Calculated properties

dittmarite-type KMnPO4·H2O by r2SCAN+U (remark: has imaginary modes; without LO-TO splitting) -> ω_max(Γ) 3567 1/cm
AgMg2InTe4 (No. 121) by r2SCAN+rVV10 (remark: without LO-TO splitting) -> ω_max(Γ) 258 1/cm
AgBi5Se8 (No. 216) by r2SCAN+rVV10 (remark: without LO-TO splitting) -> ω_max(Γ) 191 1/cm
(H3O)Nd(SO4)2 (P21/c) by r2SCAN+rVV10 (remark: without LO-TO splitting) -> ω_max(Γ) 3296 1/cm
KSb2(PO4)(SO4)2 (No. 2) by DFT (r2SCAN) (remark: without LO-TO splitting) -> ω_max(Γ) 1271 1/cm
NaCoRuCl6 (No. 5) by r2SCAN+U (remark: without LO-TO splitting) -> ω_max(Γ) 312 1/cm
Lu2ZnO4 (No. 12) by DFT (r2SCAN) (remark: without LO-TO splitting) -> ω_max(Γ) 710 1/cm
GeVO4 (No. 82) by r2SCAN+U (remark: without LO-TO splitting) -> ω_max(Γ) 918 1/cm
Al2SnSe4 (No. 66) by r2SCAN+rVV10 (remark: has imaginary modes; without LO-TO splitting) -> ω_max(Γ) 428 1/cm
ZrP2S6 (No. 84) by DFT (r2SCAN) (remark: without LO-TO splitting) -> ω_max(Γ) 633 1/cm
BaSrTi2N4 (P4mm) by DFT (r2SCAN) (remark: without LO-TO splitting) -> ω_max(Γ) 808 1/cm
SrMnF4 (I41/a) by r2SCAN+U (remark: without LO-TO splitting) -> ω_max(Γ) 420 1/cm
AlSbO3 (No. 148) by r2SCAN+rVV10 (remark: without LO-TO splitting) -> ω_max(Γ) 785 1/cm
Ba3Sb2S7 (No. 15) by r2SCAN+rVV10 (remark: without LO-TO splitting) -> ω_max(Γ) 492 1/cm
KFeBr3 (No. 62) by r2SCAN+U+rVV10 (remark: without LO-TO splitting) -> ω_max(Γ) 239 1/cm
ice XI (H2O) by r2SCAN+rVV10 (remark: without LO-TO splitting) -> ω_max(Γ) 3393 1/cm [experiment: H2O (I41/amd): highest zone-centre phonon 3477 cm⁻¹ (powder, 100 K, Raman scattering)]